compound & symmetry & method & remark & result & measured \\
\hline
AlTi₂V₂N₃ & No. 194 & DFT-r2SCAN & - & max. atomic moment 0.92 μB; saturation magnetization 0.00 T; absolute DOS spin polarization at E_F 0.00 %; magnetic energy difference ΔE = E_other − E_FM (lowest-energy other order) -53 meV per magnetic atom & - \\
Mn₆Fe₂Co & No. 38 & DFT-r2SCAN & - & max. atomic moment 3.49 μB; saturation magnetization 0.33 T; absolute DOS spin polarization at E_F 23 % & - \\
Cr₄GaAlC₂ & No. 187 & DFT-r2SCAN & - & max. atomic moment 1.42 μB; saturation magnetization 0.00 T; absolute DOS spin polarization at E_F 0.00 %; magnetic energy difference ΔE = E_other − E_FM (lowest-energy other order) -74 meV per magnetic atom & - \\
Ti₅Te₄ & No. 87 & r2SCAN+rVV10 & - & max. atomic moment 1.07 μB; saturation magnetization 0.00 T; absolute DOS spin polarization at E_F 0.00 %; magnetic energy difference ΔE = E_other − E_FM (lowest-energy other order) -27 meV per magnetic atom & - \\
BaSrMo₂O₆ & No. 123 & DFT-r2SCAN & - & max. atomic moment 0.78 μB; saturation magnetization 0.00 T; absolute DOS spin polarization at E_F 0.00 %; magnetic energy difference ΔE = E_other − E_FM (lowest-energy other order) -112 meV per magnetic atom & - \\
Ba2CuF6 & Cmce & r2SCAN+U & the magnetic order is undecided & max. atomic moment 0.79 μB; saturation magnetization 0.09 T; magnetic energy difference ΔE = E_other − E_FM (lowest-energy other order) 0.0 meV per magnetic atom & - \\
cubic perovskite BaFeO₃ & - & r2SCAN+U & - & max. atomic moment 3.60 μB; saturation magnetization 0.75 T; absolute DOS spin polarization at E_F 62 %; magnetic energy difference ΔE = E_other − E_FM (lowest-energy other order) 30 meV per magnetic atom & saturation moment per atom 0.7 μB (cubic perovskite, powder, in a saturating field, magnetisation) \\
Sr₂Mn₂O₅ & No. 55 & DFT-r2SCAN & - & max. atomic moment 3.06 μB; saturation magnetization 0.00 T; magnetic energy difference ΔE = E_other − E_FM (lowest-energy other order) -82 meV per magnetic atom & ordered moment 3.44 μB (for Mn, at 20 K, by neutron diffraction, on a powder) \\
RuPt₈ & No. 139 & DFT-r2SCAN & - & max. atomic moment 2.15 μB; saturation magnetization 0.47 T; absolute DOS spin polarization at E_F 1 %; magnetic energy difference ΔE = E_other − E_FM (lowest-energy other order) 70 meV per magnetic atom & - \\
Pm₆HgSe₄ & No. 63 & r2SCAN+rVV10 & 4f moments left out; the magnetic order is undecided & max. atomic moment 0.07 μB; saturation magnetization 0.03 T; absolute DOS spin polarization at E_F 2 % & - \\
Mn₅Ga₃ & No. 193 & DFT-r2SCAN & - & max. atomic moment 3.67 μB; saturation magnetization 1.70 T; absolute DOS spin polarization at E_F 44 %; magnetic energy difference ΔE = E_other − E_FM (lowest-energy other order) 52 meV per magnetic atom & - \\
K2NiF4-type Pr₂NiO₄ & - & r2SCAN+U & 4f moments left out & max. atomic moment 1.59 μB; saturation magnetization 0.00 T; magnetic energy difference ΔE = E_other − E_FM (lowest-energy other order) -148 meV per magnetic atom & - \\
Ca₂MnTiO₅ & No. 46 & r2SCAN+U & - & max. atomic moment 3.98 μB; saturation magnetization 0.00 T; magnetic energy difference ΔE = E_other − E_FM (lowest-energy other order) -28 meV per magnetic atom & - \\
RbNa₂CrO₄ & No. 121 & r2SCAN+U & - & max. atomic moment 0.79 μB; saturation magnetization 0.00 T; magnetic energy difference ΔE = E_other − E_FM (lowest-energy other order) -2 meV per magnetic atom & - \\
Pr2Co15Al2 & R-3m & DFT-r2SCAN & 4f moments left out & max. atomic moment 1.84 μB; saturation magnetization 1.09 T; absolute DOS spin polarization at E_F 47 %; magnetic energy difference ΔE = E_other − E_FM (lowest-energy other order) 116 meV per magnetic atom & - \\
μ-Nb₆Fe₇ & - & DFT-r2SCAN & - & max. atomic moment 2.72 μB; saturation magnetization 0.00 T; absolute DOS spin polarization at E_F 0.00 %; magnetic energy difference ΔE = E_other − E_FM (lowest-energy other order) -21 meV per magnetic atom & - \\
Ag₆MnCl₁₂ & No. 148 & r2SCAN+rVV10 & the magnetic order is undecided & max. atomic moment 3.10 μB; saturation magnetization 0.04 T; absolute DOS spin polarization at E_F 32 %; magnetic energy difference ΔE = E_other − E_FM (lowest-energy other order) 6 meV per magnetic atom & - \\
GdHfB₄ & No. 191 & DFT-r2SCAN & - & max. atomic moment 7.07 μB; saturation magnetization 0.00 T; absolute DOS spin polarization at E_F 0.00 %; magnetic energy difference ΔE = E_other − E_FM (lowest-energy other order) -13 meV per magnetic atom & - \\
infinite-layer BaCuO₂ & - & DFT-r2SCAN & - & max. atomic moment 0.44 μB; saturation magnetization 0.00 T; absolute DOS spin polarization at E_F 0.00 %; magnetic energy difference ΔE = E_other − E_FM (lowest-energy other order) -20 meV per magnetic atom & - \\
inverse Heusler Fe₂CoGa & - & DFT-r2SCAN & - & max. atomic moment 2.79 μB; saturation magnetization 1.60 T; absolute DOS spin polarization at E_F 51 %; magnetic energy difference ΔE = E_other − E_FM (lowest-energy other order) 103 meV per magnetic atom & Fe2CoGa (L2_1, Fm-3m): saturation moment per atom 1.27 μB \\
Y₅Ga₃ & No. 193 & DFT-r2SCAN & - & max. atomic moment 0.08 μB; saturation magnetization 0.05 T; absolute DOS spin polarization at E_F 0.00 % & - \\
Ti₂Nb₃ & No. 139 & DFT-r2SCAN & - & max. atomic moment 0.80 μB; saturation magnetization 0.00 T; absolute DOS spin polarization at E_F 0.00 %; magnetic energy difference ΔE = E_other − E_FM (lowest-energy other order) -18 meV per magnetic atom & - \\
LaCoN₃ & No. 14 & DFT-r2SCAN & the magnetic order is undecided & max. atomic moment 1.13 μB; saturation magnetization 0.00 T; magnetic energy difference ΔE = E_other − E_FM (lowest-energy other order) -2 meV per magnetic atom & - \\
TiSiO₃ & No. 12 & r2SCAN+U+rVV10 & the magnetic order is undecided & max. atomic moment 0.69 μB; saturation magnetization 0.00 T & - \\